First-principles data

| compound | space group | case | expt. | functional | remark | result |
|---|---|---|---|---|---|---|
| monoclinic Fe$_{2}$PdCo$_{2}$ | C2/m, #12 | - | - | optPBE-vdW | - | electronic DOS in a window of about ±0.2 eV centered on the Fermi energy 0.857 states/eV per atom; near-E$_{F}$ spin polarization -65.28 %; max. atomic spin moment m$_{s}$ 2.640 μ_B |
| rhombohedral Sc$_{4}$SeS$_{2}$ | R$\bar{3}$m, #166 | - | - | r²SCAN+rVV10 | - | average volume per atom 20 Å3/atom |
| tetragonal Al$_{2}$NiIr$_{2}$MnSc$_{2}$ | P$\bar{4}$m2, #115 | - | - | DFT (PBEsol) | - | transverse acoustic velocity v$_{T}$ in polycrystalline form 2.577 km s⁻¹; Debye temperature Θ$_{D}$ from the average sound velocity 354.5 K |
| tetragonal ordered TaW$_{0.8}$Mo$_{0.2}$ | P4/mmm, #123 | - | - | HSE06 hybrid DFT | - | theoretical band gap E$_{g}$ 0.0 eV |
| orthorhombic TiPt | Pnma, #62 | - | TiPt (Pm-3m): volume = 16.26 Å³/atom (diffraction) | PET-OMAD-S (machine-learned potential) | - | average volume per atom 15 Å3/atom |
| hexagonal Lu$_{3}$O | P6$_{3}$22, #182 | - | - | DFT (PBEsol) | - | formation energy -1.4 eV per atom |
| monoclinic C$_{4}$H$_{9}$Cl$_{2}$F$_{3}$O$_{3}$PSeSb | P2$_{1}$/c, #14 | keeping the C$_{4}$H$_{9}$Cl$_{2}$F$_{3}$O$_{3}$PSSb lattice | - | r²SCAN+D3(BJ)-ATM | - | harmonic average of the effective mass of holes over crystal directions 3.196 m_0 |
| trigonal HfWS$_{2}$Te$_{2}$ | P$\bar{3}$m1, #164 | -1% equibiaxial strain in (0001) | - | DFT-LDA | - | electronic DOS in a window of about ±0.4 eV centered on the Fermi energy 0.439 states/eV per atom |
| rhombohedral GaAl$_{3}$Mn$_{3}$YO$_{12}$ | R$\bar{3}$, #148 | ↑↑ spin arrangement | - | HSE06 hybrid DFT | - | max. atomic spin moment m$_{s}$ 3.814 μ_B |
| tetragonal VTaCu$_{6}$Te$_{8}$ | P$\bar{4}$m2, #115 | - | - | sX-LDA | - | theoretical E$_{g}$^dir 1.361 eV |
| tetragonal ordered Hf$_{0.5}$Zr$_{0.25}$Ti$_{0.25}$O$_{2}$ | P$\bar{4}$2m, #111 | -0.5% equibiaxial strain in (001) | - | DFT (PBEsol) | - | average volume per atom 11 Å3/atom |
| monoclinic In$_{6}$N$_{2}$P$_{3}$As | Cm, #8 | - | - | PET-OMat-S (machine-learned potential) | without LO-TO splitting | maximum zone-center phonon frequency (no LO-TO splitting) 442 1/cm |
| cubic InFeRuV | F$\bar{4}$3m, #216 | - | - | HSE06 hybrid DFT | - | average volume per atom 14 Å3/atom |
| tetragonal Co$_{3}$Pt$_{2}$Fe$_{3}$ | P$\bar{4}$m2, #115 | - | - | DFT (PBEsol) | - | formation energy -0.1 eV per atom |
| simple cubic BiBaO$_{3}$ | - | under 6 GPa pressure | - | DFT-LDA | - | reflectance (589 nm) 4.635 %; n at 589 nm 1.538; extinction coefficient at 589 nm 0.099; n at 193 nm 2.412; extinction coefficient at 193 nm 1.192 |
| NiCu3Al8 | C222 | at 12 GPa | - | LAK | - | electronic DOS in a window of about ±0.4 eV centered on the Fermi energy 0.325 states/eV per atom |
| cubic AlCu$_{4}$ | P2$_{1}$3, #198 | -1% equibiaxial strain in (110) | - | PET-OMAD-S (machine-learned potential) | - | elastic strain energy 1.669 meV per atom; average in-plane normal stress (+ tensile, − compressive) -2.191 GPa |
| rhombohedral LaMg$_{2}$SbO$_{6}$ | R3, #146 | - | - | DFT (PBEsol) | - | conduction-band effective mass 0.45 m_0 |
| monoclinic AuAgS$_{2}$ | C2/m, #12 | - | - | r²SCAN-L | doubtful: it includes the strain energy of another functional's geometry | formation energy -0.1 eV per atom |
| trigonal NiCoCl$_{6}$ | P$\bar{3}$1m, #162 | uniaxially strained by +3% along [0001] | - | rev-vdW-DF2 | - | near-E$_{F}$ spin polarization 97.35 %; max. atomic spin moment m$_{s}$ 0.760 μ_B; elastic strain energy 4.808 meV per atom; uniaxial normal stress (compression negative) 2.682 GPa |
| orthorhombic FePdCo$_{4}$ | Pmm2, #25 | - | - | DFT-LDA | - | frequency of the lowest Γ-point optical mode (negative values denote imaginary frequencies) 93.75 1/cm |
| trigonal BAl$_{2}$N$_{2}$As | P3m1, #156 | - | - | DFT (PBEsol) | - | conduction-band effective mass 0.27 m_0 |
| tetragonal ordered Ge$_{0.5}$Sn$_{0.5}$Te | P4/mmm, #123 | shear strain of +1.5% between the [001] and [110] directions | - | DFT (PBEsol) | - | reflectance (589 nm) 74.60 %; n at 589 nm 3.293; extinction coefficient at 589 nm 5.782; n at 193 nm 1.507; extinction coefficient at 193 nm 2.136 |
| monoclinic AlCdAgTe$_{3}$ | Cm, #8 | -0.8% equibiaxial strain in (001) | - | evGW@r²SCAN | - | theoretical E$_{g}$^dir 1.649 eV |
| trigonal ReCs$_{2}$F$_{6}$ | P$\bar{3}$m1, #164 | +1.5% equibiaxial strain in (0001) | - | HSE06 hybrid DFT | - | net magnetization 0.3 μ_B/atom |
| monoclinic Mn$_{2}$V$_{6}$Ti | C2/m, #12 | - | - | rVV10 | - | theoretical band gap E$_{g}$ 0.0 eV |
| orthorhombic PdSr$_{2}$RaO$_{5}$ | Immm, #71 | uniaxially strained by +0.8% along [010] | - | r2SCAN meta-GGA | - | longest Ra bond length in the first coordination shell 3.040 Å; average transverse strain -0.169 % |
| orthorhombic ordered In$_{0.25}$Al$_{0.75}$P$_{0.25}$As$_{0.75}$ | Pmm2, #25 | uniaxially strained by -0.8% along [001] | - | DFT (PBEsol) | - | theoretical E$_{g}$^dir 1.207 eV |
| orthorhombic Al$_{2}$RuCuCo$_{4}$ | Cmmm, #65 | - | - | DFT-LDA | doubtful: it includes the strain energy of another functional's geometry | formation energy -0.1 eV per atom |
| Nb2Si3C5 | I-4m2 | -3.6% biaxial strain in the (001) plane | - | HSE06 hybrid DFT | - | electronic DOS in a window of about ±0.2 eV centered on the Fermi energy 0.163 states/eV per atom |
| monoclinic LiH$_{4}$PCO$_{3}$ | P2$_{1}$/c, #14 | uniaxially strained by -1.2% along [010] | unstrained LiH4PCO3 (P21/c): volume = 9.95 Å³/atom (85 K, diffraction) | r²SCAN+D3(BJ)-ATM | - | average volume per atom 10 Å3/atom |
| rhombohedral Tl$_{3}$TeO$_{3}$F$_{3}$ | R3, #146 | - | - | SevenNet-0 (machine-learned potential) | doubtful: it relaxed to a cell whose proportions differ from the given one's by over 8% | frequency of the lowest Γ-point optical mode (negative values denote imaginary frequencies) 27.61 1/cm |